Simulation summary

Th<sub>4</sub>HfGe<sub>3</sub> in No. 140
functional: PBEsol
density: 11.45 g/cm³
energy above competing phases: 100 meV/atom
states at Fermi level: 1.08 per eV per atom

Be2TiO4 in R-3, neutral O vacancy, O-rich
functional: r2SCAN
defect formation energy: 6.94 eV

Pt3B in P2221, (111) surface
functional: r2SCAN
surface energy: 1.65 J/m2

layered lithium cobaltate in No. 166
functional: HSE06
energy of formation: -1.71 eV/atom
lab value: formation enthalpy = -679.6 kJ/mol (powder, 300 K)

Mg<sub>3</sub>Nb<sub>4</sub>O<sub>12</sub>F<sub>2</sub> in No. 15
functional: r2SCAN
shear modulus: 69 GPa
Young's modulus: 177 GPa

LaRhZnSi2 in I-4m2
functional: r2SCAN
energy of formation: -0.80 eV/atom

lanthanum orthotantalate in No. 4
functional: DD-r²SCANH with spin-orbit coupling
calculated band gap: 5.60 eV

NaBa<sub>3</sub>Cu<sub>2</sub>Se<sub>3</sub>F<sub>3</sub> in No. 59, (201) surface plane
functional: r2SCAN
surface energy: 0.44 J/m2

NdFe4B in P6/mmm
functional: r2SCAN
bulk modulus: 130 GPa

Sr18BiV11O48 in Cm
functional: r2SCAN
density: 4.64 g/cm³
energy above competing phases: 16 meV/atom
cohesive energy: 5.87 eV/atom

Ca<sub>4</sub>Be<sub>3</sub>(SeO<sub>4</sub>)F<sub>12</sub> in No. 115
functional: r²SCAN+rVV10
calculated least direct gap: 5.98 eV

theta-CuAl2 in I4/mcm
functional: r2SCAN
volume: 14.4 Å³/atom
lab value: volume = 14.96 Å³/atom (diffraction)